Simulation summary

LDA+SOC run on Mo1 Ta2 W2 in Cm, (010) slab, 4.5 Å film finished: density of electronic states g(E) within roughly 0.2 eV on either side of the Fermi level = 1.159 states/eV per atom
DFT-LDA run on Ga2 La1 Ni1 in Cmmm finished: density of electronic states g(E) within roughly 0.2 eV on either side of the Fermi level = 0.718 states/eV per atom
GGA-PBEsol run on hexagonal Ni₃Sn, (0001) slab, 4.2 Å film finished: density of electronic states g(E) within roughly 0.2 eV on either side of the Fermi level = 1.419 states/eV per atom
GGA-PBEsol run on Mo2 Ta1 Ti1 in Imm2, (010) slab, 8.9 Å film finished: density of electronic states g(E) within roughly 0.2 eV on either side of the Fermi level = 1.040 states/eV per atom
SCC-DFTB (tight binding) run on β-tin Si in I41/amd, (001) surface, 8.6 Å film finished: density of electronic states g(E) within roughly 0.2 eV on either side of the Fermi level = 0.403 states/eV per atom
r²SCAN run on Ti2Ag in I4/mmm, (110) surface, 4.0 Å film finished: density of electronic states g(E) within roughly 0.2 eV on either side of the Fermi level = 1.533 states/eV per atom
RPBE run on C1 N1 Zr2 in C2/m, (010) slab, 6.6 Å film finished: density of electronic states g(E) within roughly 0.2 eV on either side of the Fermi level = 0.530 states/eV per atom
WC run on Ge1 Ir1 Ni1 Si1 in Pmn2₁ finished: density of electronic states g(E) within roughly 0.2 eV on either side of the Fermi level = 0.191 states/eV per atom
GGA-PBEsol run on NiAs-type SnCu, (101̄0) slab, 3.6 Å film finished: density of electronic states g(E) within roughly 0.2 eV on either side of the Fermi level = 0.497 states/eV per atom
GGA-PBEsol run on Ag1 Sb2 Y1 in P4/nmm, (100) slab, 4.3 Å film (remark: doubtful) finished: density of electronic states g(E) within roughly 0.2 eV on either side of the Fermi level = 0.196 states/eV per atom
GGA-PBE run on C1 Si2 in Imma, (100) slab, 7.7 Å film finished: density of electronic states g(E) within roughly 0.2 eV on either side of the Fermi level = 0.291 states/eV per atom
GGA-PBE run on CsCl-type FeAl finished: density of electronic states g(E) within roughly 0.2 eV on either side of the Fermi level = 1.062 states/eV per atom, mean magnitude of the group velocity on the Fermi surface = 3.231 10⁵ m/s, spin polarization near the Fermi level = -73.78 %, maximum site-projected spin moment = 0.738 Bohr magnetons; vs observed: ordered moment = 0 μB (for Fe)
r²SCAN run on Si2 Zr1 in Fddd, (110) slab, 11.0 Å film finished: density of electronic states g(E) within roughly 0.2 eV on either side of the Fermi level = 0.390 states/eV per atom
r²SCAN run on Sn2Si3CGe4 in Imm2, (010) surface, 4.0 Å film (remark: doubtful) finished: density of electronic states g(E) within roughly 0.2 eV on either side of the Fermi level = 0.310 states/eV per atom
AM05 run on CuAu-type NaBi, (110) slab, 12.0 Å film (remark: doubtful) finished: density of electronic states g(E) within roughly 0.2 eV on either side of the Fermi level = 0.575 states/eV per atom
WC run on Nb, (110) thin film, about 9 Å thick finished: density of electronic states g(E) within roughly 0.2 eV on either side of the Fermi level = 1.284 states/eV per atom
LDA (VWN) run on Sn1 Te4 Zr1 in P2/m finished: density of electronic states g(E) within roughly 0.2 eV on either side of the Fermi level = 0.473 states/eV per atom
rev-vdW-DF2 run on 1T-TiSe2 in P-3m1, sheet, 5 layers finished: density of electronic states g(E) within roughly 0.2 eV on either side of the Fermi level = 0.317 states/eV per atom
GGA-PBE run on Ag1 Cu2 Sn1 in P2₁/m, (010) slab, 8.9 Å film finished: density of electronic states g(E) within roughly 0.2 eV on either side of the Fermi level = 0.292 states/eV per atom
GGA-PBE run on IrO2 in Pa-3, (001) surface, 12.2 Å film finished: density of electronic states g(E) within roughly 0.2 eV on either side of the Fermi level = 0.755 states/eV per atom
GGA-PBEsol run on Ge4 Ti1 V1 in F222, (110) slab, 8.5 Å film finished: density of electronic states g(E) within roughly 0.2 eV on either side of the Fermi level = 0.601 states/eV per atom, spin polarization near the Fermi level = 11.46 %, maximum site-projected spin moment = 1.213 Bohr magnetons
GGA-PBE run on CuO in P42/mmc finished: density of electronic states g(E) within roughly 0.2 eV on either side of the Fermi level = 0.549 states/eV per atom, mean magnitude of the group velocity on the Fermi surface = 2.997 10⁵ m/s
vdW-DF run on PtPdSi2 in Pmc21 finished: density of electronic states g(E) within roughly 0.2 eV on either side of the Fermi level = 0.251 states/eV per atom
GGA-PBE run on Ge1 Ni1 Pt1 Si1 in Pmn2₁ finished: density of electronic states g(E) within roughly 0.2 eV on either side of the Fermi level = 0.306 states/eV per atom
GGA-PBE run on C2 Mo1 Ti1 in P6̄m2 finished: density of electronic states g(E) within roughly 0.2 eV on either side of the Fermi level = 0.398 states/eV per atom, mean magnitude of the group velocity on the Fermi surface = 5.731 10⁵ m/s
DFT-LDA run on N1 Ta2 in I4₁/amd finished: density of electronic states g(E) within roughly 0.2 eV on either side of the Fermi level = 0.394 states/eV per atom
rSCAN run on Ge1 Mo1 Si1 in I4mm, (110) slab, 11.5 Å film finished: density of electronic states g(E) within roughly 0.2 eV on either side of the Fermi level = 0.459 states/eV per atom
WC run on In1 Sn1, (010) thin film, about 10 Å thick ({110} on the underlying cubic axes) (remark: doubtful) finished: density of electronic states g(E) within roughly 0.2 eV on either side of the Fermi level = 0.512 states/eV per atom
WC run on manganosite (MnO) (remark: not the ground state) finished: density of electronic states g(E) within roughly 0.2 eV on either side of the Fermi level = 0.469 states/eV per atom, mean magnitude of the group velocity on the Fermi surface = 3.596 10⁵ m/s, spin polarization near the Fermi level = 41.62 %, maximum site-projected spin moment = 4.246 Bohr magnetons; vs observed: ordered moment = 4.58 μB (for Mn)
GGA-PBEsol run on AlAs, (001) film, about 8 Å thick finished: density of electronic states g(E) within roughly 0.2 eV on either side of the Fermi level = 0.532 states/eV per atom
GGA-PBE run on BaAl4 in I4/mmm, (100) surface, 4.6 Å film (remark: doubtful) finished: density of electronic states g(E) within roughly 0.2 eV on either side of the Fermi level = 0.727 states/eV per atom
RPBE run on N2 Ti1 W1 in P3̄m1 finished: density of electronic states g(E) within roughly 0.2 eV on either side of the Fermi level = 0.224 states/eV per atom, mean magnitude of the group velocity on the Fermi surface = 4.091 10⁵ m/s